Simulation summary

PdSeO3 (P21/m), sheet, 1 layer by optB88-vdW → E_vac − E_CBM 4.36 eV
YCBr, 2D sheet by GGA-PBE → work function φ 4.56 eV
B2 AlRh (Pm-3m), neutral aluminum-on-rhodium antisite defect, 32-atom cell, Rh-rich by GGA-PBE (remark: doubtful: it includes the strain energy of another functional's geometry) → formation enthalpy 5.03 eV
ε-MoO3, 2D sheet, 2 layers by vdW-DF-cx → E_vac − E_CBM 6.86 eV; vs expt.: MoO3 (Pnma): electron affinity = 6.4 eV
ZrV2N3(10-10) slab (P-3m1), 10.5 Å film by r²SCAN → work function φ 4.35 eV
ZnGePAs (R3m), substitutional aluminum on the zinc site, 14.3% Al by GGA-PBE → a 4.013 Å, cell parameter along the c axis 19.27 Å, ⟨dNN⟩ (dopant site, 4-fold coordination) 2.428 Å, volume change per atom 0.581 %
Pd(111) slab, 6.8 Å film by optB88-vdW → work function φ 5.55 eV; vs expt.: work function = 5.55 eV ((111) face)
wurtzite SiC(10-10) slab, 5.3 Å film, hydrogen-capped by GGA-PBEsol → E_vac − E_CBM 1.79 eV
RhCo (Amm2), substitutional iron on the cobalt site, under -1.2% of biaxial strain in the (10-10) plane, 1 in 16 by GGA-PBEsol → density of states within about 0.4 eV of the Fermi energy 1.255 states/eV per atom, spin polarisation in the vicinity of the Fermi level -0.86 %, total spin magnetic moment of the cell 36.66 μB, maximum local spin moment 2.679 μB
PtCuAl4(100) slab (I422), 6.1 Å film by PET-OMat-S (machine-learned potential) → surface energy γ 1.24 J m⁻²
H2FeO2, substitutional manganese on the iron site in a sheet, 1 in 7 by r²SCAN (remark: doubtful: the cells may differ in a second way, such as a distortion that only some of them made, so their differences needn't come from the stated change) → a 3.092 Å, z_max − z_min of the atomic positions 4.951 Å, ⟨dNN⟩ (dopant site, 6-fold coordination) 2.162 Å, ΔA_atom/A_atom -8.266 %
kesterite Cu2ZnSnS4, neutral tin monovacancy, 32-atom cell by GGA-PBE → average outward relaxation of the first-neighbor shell around the defect -0.044 Å, greatest distance moved by any host atom 0.162 Å
2H-WTe2, neutral tungsten-on-tellurium antisite defect, under -1.5% of biaxial strain in the (0001) plane, 24-atom cell by rev-vdW-DF2 → average outward relaxation of the first-neighbor shell around the defect -0.255 Å, greatest distance moved by any host atom 0.264 Å
Mo4BCP2 (P-3m1) by GGA-PBE → density of states within about 0.4 eV of the Fermi energy 0.673 states/eV per atom
TiW2(0001) slab (P-3m1), 16.5 Å film by GGA-PBE (remark: doubtful: it includes the strain energy of another functional's geometry) → surface energy γ 3.71 J m⁻²
Sb2Te3 (Pnma), 2D sheet, 2 layers by revPBE+D3(BJ) → cleavage energy 0.88 J m⁻²